Simulation summary

Compound, Space group, System, Functional, Remark, Result, lab value
15R-zinc(II) sulfide, -, -, HSE06 hybrid DFT, -, calculated widest gap near the Fermi level 3.450 eV; calculated gap between filled and empty levels 3.450 eV, ZnS (phase not stated): band gap 3.66 eV (300 K)
Ga2In3Sc3N8, "Cm, No. 8", "neutral antisite Ga on the In sublattice (GaIn) (site 3 of 3), 48-atom supercell", HSE06 hybrid DFT, -, calculated widest gap near the Fermi level 2.391 eV; calculated gap between filled and empty levels 2.391 eV, -
MgIn2GeO6, R3, "neutral In-on-Mg antisite, 40-atom cell", r2SCAN meta-GGA, -, calculated widest gap near the Fermi level 2.547 eV; calculated gap between filled and empty levels 0.000 eV, -
weberite strontium pyroantimonate, -, "neutral O vacancy defect (VO) (site 1 of 3), 44-atom supercell", HISS, -, calculated widest gap near the Fermi level 2.028 eV; calculated gap between filled and empty levels 2.028 eV, "undoped Sr2Sb2O7 (orthorhombic, Imma): band gap 4.3 eV (powder, UV-vis diffuse reflectance)"
strontium carbonate (SrCO3), "Imm2, No. 44", "B-for-C substitution (BC), substituted fraction x = 1/8", HSE06 hybrid DFT, -, calculated widest gap near the Fermi level 4.481 eV; calculated gap between filled and empty levels 1.740 eV; net spin moment of the cell 1 μB; largest spin moment on one atom 0.460 μB, -
Ca3SiO, "Imma, No. 74", "Cd-for-Ca substitution (CdCa) (11-fold site), 4.17% Cd substitution", M06-SX, -, calculated widest gap near the Fermi level 0.500 eV; calculated gap between filled and empty levels 0.500 eV, "undoped Ca3SiO (Imma): band gap 0.87 eV (powder, diffuse reflectance)"
Ca2AsH, "Cmcm, No. 63", -, B3LYP+SOC, -, calculated widest gap near the Fermi level 2.240 eV; calculated gap between filled and empty levels 2.240 eV, -
TlAuBr4, "C2/m, No. 12", "Ga-for-Tl substitution (GaTl), 20% Ga substitution", HSE06 hybrid DFT, -, calculated widest gap near the Fermi level 1.488 eV; calculated gap between filled and empty levels 1.488 eV, -
epsilon-vanadium oxyphosphate, "Cc, No. 9", "Si-for-P substitution (Si_{P}), substituted fraction x = 1/4", HSE06 hybrid DFT, -, calculated widest gap near the Fermi level 2.749 eV; calculated gap between filled and empty levels 0.216 eV; net spin moment of the cell 1 μB; largest spin moment on one atom 0.243 μB, -
Al2BAs3, Imm2, "neutral B interstitial, 30-atom cell", HSE06 hybrid DFT, -, calculated widest gap near the Fermi level 1.013 eV; calculated gap between filled and empty levels 0.000 eV, -
Au3TlO6, "C2/m, No. 12", -, DD-r2SCANH, -, calculated widest gap near the Fermi level 2.440 eV; calculated gap between filled and empty levels 2.440 eV, -
CuYSe2, "P21/c, No. 14", "Sc-for-Y substitution (ScY), substituted fraction x = 1/8", HSE06 hybrid DFT, -, calculated widest gap near the Fermi level 1.824 eV; calculated gap between filled and empty levels 1.824 eV, -
SnGe4SiN8, "I-4, No. 82", -, rVV10, -, calculated widest gap near the Fermi level 1.712 eV; calculated gap between filled and empty levels 1.712 eV, -
La2CN3Cl, "Cmmm, No. 65", "neutral Cl vacancy defect (VCl), 28-atom supercell", r2SCAN meta-GGA, -, calculated widest gap near the Fermi level 1.281 eV; calculated gap between filled and empty levels 0.212 eV, -
SrSc2O4, Fd-3m, -, r2SCAN meta-GGA, -, calculated widest gap near the Fermi level 4.096 eV; calculated gap between filled and empty levels 4.096 eV, -
V4O9Br, "Cm, No. 8", middle impurity pair, HSE06 hybrid DFT, -, calculated widest gap near the Fermi level 0.825 eV; calculated gap between filled and empty levels 0.393 eV; net spin moment of the cell 2 μB; largest spin moment on one atom 0.773 μB, -
CuSr2F6, "Cmce, No. 64", -, DD-r2SCANH, doubtful, calculated widest gap near the Fermi level 10.35 eV, -
Mo3WS4Se4, "P-6m2, No. 187", -, HSE06+D3, -, calculated widest gap near the Fermi level 1.309 eV; calculated gap between filled and empty levels 1.309 eV, -
BaHBr2, "P2/m, No. 10", "K-for-Ba substitution (KBa) (10-fold site), substituted fraction x = 1/8", HSE06 hybrid DFT, -, calculated widest gap near the Fermi level 5.747 eV; calculated gap between filled and empty levels 0.000 eV, -
cubic CsCdCl3, Pm-3m, "neutral Cs interstitial, 40-atom cell", HSE06 hybrid DFT, -, calculated widest gap near the Fermi level 3.215 eV; calculated gap between filled and empty levels 0.000 eV, undoped CsCdCl3 (P63/mmc): optical gap 4.75 eV (optical absorption)
Pb7SeTe6, "I4/mmm, No. 139", "neutral Te vacancy defect (VTe) (site 3 of 3), 28-atom supercell", HSE06 hybrid DFT, -, calculated widest gap near the Fermi level 0.614 eV; calculated gap between filled and empty levels 0.614 eV, -
ordered GeS0.25Se0.75, "Pm, No. 6", "I-for-S substitution (IS) (site 1 of 2), substituted fraction x = 1/4", r2SCAN meta-GGA, -, calculated widest gap near the Fermi level 0.867 eV; calculated gap between filled and empty levels 0.000 eV, "GeS0.25Se0.75 (alloy, Pnma): band gap 1.27 eV (nanostructure, diffuse reflectance)"
Be13AsTe12, "P1, No. 1", distant dopant pair, rVV10, -, calculated widest gap near the Fermi level 1.716 eV; calculated gap between filled and empty levels 0.000 eV, -
BiMnSe2I, "C2/m, No. 12", -, GW (G0W0@r2SCAN), not the ground state, calculated widest gap near the Fermi level 1.599 eV; calculated gap between filled and empty levels 1.599 eV, -
MnCa3N3, "Cmcm, No. 63", "O-for-N substitution (ON) (5-fold site), substituted fraction x = 1/12", HSE06 hybrid DFT, -, calculated widest gap near the Fermi level 1.195 eV; calculated gap between filled and empty levels 1.195 eV; net spin moment of the cell 1 μB; largest spin moment on one atom 2.676 μB, -
W2STe3, P-3m1, "Mo substituting for W (next to 6 Te), 1 in 12", B3PW91, doubtful, calculated widest gap near the Fermi level 0.996 eV; calculated gap between filled and empty levels 0.996 eV, -
RbMgCrF6, P312, -, DFT-LDA, doubtful, calculated widest gap near the Fermi level 3.210 eV, -
ZrCuKSe3, "Cmcm, No. 63", "Bi-for-Se substitution (BiSe) (3-fold site), substituted fraction x = 1/18", HSE06 hybrid DFT, -, calculated widest gap near the Fermi level 0.516 eV; calculated gap between filled and empty levels 0.000 eV, "undoped ZrCuKSe3 (Cmcm): band gap 0.9 eV (powder, diffuse reflectance)"
Bi2Ge2O7, C2/m, "H substituting for O (site 2 of 3), 1 in 21", HSE06 hybrid DFT, -, calculated widest gap near the Fermi level 2.661 eV; calculated gap between filled and empty levels 0.000 eV, -
Si7Ge4Sn3, "Cm, No. 8", "neutral antisite Sn on the Si sublattice (SnSi) (site 5 of 7), 42-atom supercell", PBE0-1/3, -, calculated widest gap near the Fermi level 2.047 eV; calculated gap between filled and empty levels 2.047 eV, -
Mg2Cd2HgTe5, Cm, "I substituting for Te (next to 2 Hg and 2 Mg), 1 in 15", rSCAN, -, calculated widest gap near the Fermi level 1.379 eV; calculated gap between filled and empty levels 0.000 eV, -
Cd3Mg3SSe5, "Cm, No. 8", "Bi-for-Mg substitution (BiMg) (site 2 of 3), substituted fraction x = 1/9", HSE06 hybrid DFT, -, calculated widest gap near the Fermi level 1.357 eV; calculated gap between filled and empty levels 0.726 eV; net spin moment of the cell 1 μB; largest spin moment on one atom 0.381 μB, -